{"compound": "C14 YMg₂", "expt.": "volume 25.47 Å³/atom (diffraction)", "method": "r2SCAN", "average volume per atom [Å³/atom]": 26.1}
{"compound": "Sr15CaNb8O24N8", "space_group": "Cm", "method": "r2SCAN", "average volume per atom [Å³/atom]": 14.7}
{"compound": "PbAs2O4", "space_group": "P21/c", "expt.": "volume 16.76 Å³/atom (diffraction)", "method": "r2SCAN", "average volume per atom [Å³/atom]": 17.4}
{"compound": "SrWO₄", "space_group": "#125", "system": "spin polarization neglected", "method": "r2SCAN", "average volume per atom [Å³/atom]": 14.6}
{"compound": "Cu₂BeGeTe₄", "space_group": "#82", "method": "HSE06", "average volume per atom [Å³/atom]": 25.7}
{"compound": "YSc2SbTe3", "space_group": "P21/m", "method": "r2SCAN+rVV10", "average volume per atom [Å³/atom]": 30.0}
{"compound": "In₁₅GaTe₈Se₁₆", "space_group": "#8", "method": "HSEsol", "average volume per atom [Å³/atom]": 33.7}
{"compound": "HfSn₉O₂₀", "space_group": "#12", "method": "r2SCAN", "average volume per atom [Å³/atom]": 12.2}
{"compound": "NaLa(SO₄)₂", "space_group": "#2", "expt.": "volume 12.27 Å³/atom (diffraction)", "method": "HSE06", "average volume per atom [Å³/atom]": 12.7}
{"compound": "Li₄Mn₃Cl₁₀", "space_group": "#8", "method": "r2SCAN+U+rVV10", "average volume per atom [Å³/atom]": 20.8}
{"compound": "Zn₁₅PtO₁₆", "space_group": "#8", "method": "r2SCANh", "average volume per atom [Å³/atom]": 11.9}
{"compound": "perovskite SrTaO₂N", "method": "HSE06", "average volume per atom [Å³/atom]": 12.9}
{"compound": "Ca₃SnTe₄", "space_group": "#65", "method": "r2SCAN+rVV10", "average volume per atom [Å³/atom]": 32.3}
{"compound": "CaNi₂SiP", "space_group": "#129", "method": "r2SCAN", "average volume per atom [Å³/atom]": 14.3}
{"compound": "PdTiTe₂", "space_group": "#164", "method": "r2SCAN+rVV10", "average volume per atom [Å³/atom]": 21.8}
{"compound": "SrO", "space_group": "#194", "expt.": "SrO (Fm-3m): volume 14.99 Å³/atom (diffraction)", "method": "r2SCAN", "average volume per atom [Å³/atom]": 20.3}
{"compound": "Sc2Co3Si", "space_group": "P63/mmc", "system": "no spin", "expt.": "Sc2Co3Si (P63/mmc): volume 13.96 Å³/atom (diffraction)", "method": "r2SCAN+rVV10", "average volume per atom [Å³/atom]": 13.2}
{"compound": "LaGaTe₂", "space_group": "#63", "method": "r2SCAN+rVV10", "average volume per atom [Å³/atom]": 32.8}
{"compound": "PbBiFeTiO₆", "space_group": "#44", "method": "r2SCAN+U", "average volume per atom [Å³/atom]": 13.4}
{"compound": "spinel Mg₂SiO₄", "expt.": "volume 9.36 Å³/atom (diffraction)", "method": "r2SCAN0", "average volume per atom [Å³/atom]": 9.2}
{"compound": "Y₁₁AuF₃₆", "space_group": "#1", "method": "r2SCAN", "average volume per atom [Å³/atom]": 11.7}
{"compound": "TaMo₂O₆", "space_group": "#102", "method": "r2SCAN+U+rVV10", "average volume per atom [Å³/atom]": 11.8}
{"compound": "Nb5GaSn2", "space_group": "I4/mcm", "expt.": "volume 18.13 Å³/atom (diffraction)", "method": "r2SCAN+rVV10", "average volume per atom [Å³/atom]": 18.2}
{"compound": "Mg₂NbN₃", "space_group": "#15", "method": "r2SCAN", "average volume per atom [Å³/atom]": 10.4}